DFT results

Mg2Pt2Ga (space group C2/c) (start: r²SCAN) was studied in G0W0@r2SCAN, where its lifetime of electrons at 2 eV by G0W0 equals 8.1 fs, its inelastic mean free path of electrons at 2 eV by G0W0 equals 5.5 nm, its lifetime of holes at 2 eV by G0W0 equals 11.1 fs, its inelastic mean free path of holes at 2 eV by G0W0 equals 3.8 nm and its inelastic mean free path of electrons at 5 eV by G0W0 equals 1.7 nm.
Within DFT (r2SCAN), ScAu4In (space group I-4) is found to have a net magnetic moment of 0.00 μB per atom.
Within DFT (r2SCAN), Zn3Sb2 (trizinc diantimonide) (space group P-4m2, tetragonal) is found to have a net magnetic moment of 0.00 μB per atom.
Measurements on NiTiO3 (R-3) find a volume of 10.08 Å³/atom (diffraction). Within DFT (r2SCAN), ilmenite nickel titanium trioxide (space group R-3, rhombohedral) is found to have a volume of 10.0 Å³ per atom.
Within derived from AMSET without the carriers' screening of phonons (r2SCAN's bands fitted to HSE06's, with spin-orbit coupling), and from the phonons' Boltzmann equation (r2SCAN), chalcopyrite lithium selenoindate is found to have a peak figure of merit with electrons at 600 K for the lattice scaled from 300 K of 0.057.
Within r2SCAN+U, V2(SO4)3 (space group P21/c) is found to have a formation energy of -1.86 eV per atom.
In experiments on Ba2ZnS3 (Pnma), the density is 4.52 g/cm³ (orthorhombic, calculated from lattice parameters). Within r2SCAN+rVV10, Ba2ZnS3 (space group Pnma, orthorhombic) is found to have a density of 4.57 g/cm³, an energy above competing phases of -26 meV/atom and a cohesive energy of 4.54 eV/atom.
Within Boltzmann equation in r2SCAN, Ba4TiSn3Si12O36 (space group P312, trigonal) is found to have a share of the lattice thermal conductivity that is tunnelling between modes at 300 K by the Boltzmann equation in r2SCAN of 23.00 % and a mean width of the phonons, as a share of their frequency, in r2SCAN at 300 K of 1.7 %.